Sr4Fe6TeO16 (space group Fmm2)
functional: PBE+U
volume: 18.9 Å³ per atom

Ba2V2AgO6 (space group I4/mmm)
functional: r2SCAN
largest spin moment on one atom: 1.960 μB

Sn7ZnO8 (space group Cm)
functional: rev-vdW-DF2
remark: doubtful: the k-points may have missed a band edge, or a crossing of bands
mean electron effective mass: 0.48 electron masses

AgSb2GaSe5 (space group P3m1)
functional: PW91
remark: doubtful: it includes the strain energy of another functional's geometry
formation energy: -0.25 eV per atom

CdHgZn2Se4 (space group P3m1)
functional: PBEsol
lowest optical phonon at the zone centre (negative if imaginary): 20.77 cm⁻¹

RuCoNiGe6 (space group P3m1)
functional: PBE
formation energy: -0.12 eV per atom

Hf3CrN4 (space group Pm-3m)
functional: PBEsol
density: 12.16 g/cm³
mean distance to the nearest neighbour: 2.223 Å
lattice constant a: 4.446 Å
mean distance from the Cr site to its 6 nearest neighbours: 2.223 Å

AgAl (space group Fd-3m)
functional: PBEsol
volume: 16.7 Å³ per atom
experimental value: AgAl (R-3m): volume 17.18 Å³/atom (diffraction)

MgPb3 (space group Pm-3m)
functional: MACE-MPA-0 (machine-learned potential)
longitudinal speed of sound in a polycrystal: 2.416 km/s
transverse speed of sound in a polycrystal: 1.043 km/s
elastic Debye temperature: 113.8 K

δ′-NbN (space group P63/mmc), +3% uniaxial strain along [0001], other dimensions held
functional: MACE-MPA-0 (machine-learned potential)
remark: without LO-TO splitting
highest zone-center phonon frequency: 559 cm⁻¹

Sn5O6 (space group P21/c), uniaxial strain ∥ [001]: +3.6%, transverse dimensions constant
functional: vdW-DF-cx
mean electron effective mass: 0.64 electron masses

Ti2CoCuSn2 (space group P3m1)
functional: PBEsol
volume: 16.4 Å³ per atom

Fe5CuO8 (space group R-3m)
functional: PBE
remark: not the ground state
largest spin moment on one atom: 3.676 μB

TiReSe3Te (space group P3m1), pressure: 6 GPa
functional: vdW-DF
density of states within about 0.2 eV of the Fermi level: 0.720 states/eV per atom

Ga3B2N5 (space group I-4m2), +1.5% shear deformation between [001] and [110]
functional: SevenNet-l3i5 (machine-learned potential)
energy relative to the unstrained cell: 0.974 meV/atom
shear stress: 2.267 GPa

RuCo5 (space group P2/m)
functional: SevenNet-0 (machine-learned potential)
volume: 11.3 Å³ per atom